PBEsol gives tetragonal Tl3GeF7 in P4/mbm, No. 127 (biaxially strained by +1.6% in the (001) plane) a calculated minimum direct band gap of 3.426 eV. PET-OMAD-S (machine-learned potential) predicts that HfZr3S8 in C2/m has an average volume per atom of 18 Å^3/atom. PBE gives monoclinic Ni2GeSi in P21, No. 4 (+1% (001) biaxial strain, out-of-plane dimension fixed) a density of states N(E) averaged over approximately EF ± 0.2 eV of 0.371 states/eV per atom. As measured, HfTiO4 (orthorhombic, Pbcn) has a refractive index of 2.2 (film, at 550 nm, annealed, XPS Hf:Ti 0.38:0.62). PBEsol predicts that HfTiO4 in I-4m2 (at 10 GPa) has a mean electronic dielectric constant ε∞ of 5.408, a static refractive index n(0) averaged over directions of 2.325 and a birefringence Δn (ne − no) of -0.157. rSCAN predicts that a two-dimensional crystal of iron thiogallate (FeGa2S4) (biaxial in-plane strain ε = +2.25%) has an electron affinity χ of 4.1 eV. In experiments on RuGe (P213), the band gap is 0.15 eV (B20 cubic, ceramic, electrical resistivity). mBJ gives B20 RuGe in P213, No. 198 a calculated energy band gap of 0.2 eV. HSE06@PBE gives rhombohedral InGa2AlS6 in R3, No. 146 a calculated minimum direct band gap of 1.830 eV. PET-OMAD-S (machine-learned potential) gives Li2AuAgCd4 in R3m an elastic stiffness c44 of 17.35 GPa, a νH of 0.382, a longitudinal wave velocity of the polycrystalline aggregate of 3.059 km/s, a transverse elastic wave velocity in the polycrystal of 1.338 km/s and a θD from elastic constants of 172.8 K.